Simulation summary

YTaO4 (I41md), on the lattice of ScTaO4 by r2SCAN meta-GGA -> computed minimum direct energy gap 4.277 eV [lab value: unstrained YTaO4 (C2/c): optical gap = 5.0 eV (single crystal, absorption edge from Tauc plots of polarized transmittance)]
GeSi₂ (C2/m), ε_[100] = +3%, uniaxial by HSE06@PBE -> computed minimum direct energy gap 0.806 eV
double perovskite Ba₂NaReO₆, using the Ba₂InReO₆ cell parameters by LAK -> computed minimum direct energy gap 2.370 eV
ordered Ga₀.₁₂₅Al₀.₈₇₅N (Pm) by PBEsol0 -> computed minimum direct energy gap 5.703 eV
potassium metaniobate (R3̄) by GLLB-SC -> computed minimum direct energy gap 6.554 eV
Tl₃Ga₃Se₅Te (Cm) by HSEsol -> computed minimum direct energy gap 0.486 eV
Mo2SSe3 (P3m1) by r2SCAN meta-GGA -> computed minimum direct energy gap 1.302 eV
ordered Sn₀.₅Si₀.₅O₂ (P2), (001) plane strained biaxially by -1% by HSE06@PBE -> computed minimum direct energy gap 4.442 eV
PbMgI₄ (R3̄m) by HSE06@PBE -> computed minimum direct energy gap 2.675 eV
PbSn4Se5 (I4/mmm) by HSE06 hybrid DFT -> computed minimum direct energy gap 0.171 eV
AlBAs2 (Pmm2) by DFT-LDA -> computed minimum direct energy gap 0.710 eV
Ba₃SnTi₂O₉ (P4/mmm), (100) plane strained biaxially by +0.5% by GGA-PBE -> computed minimum direct energy gap 1.974 eV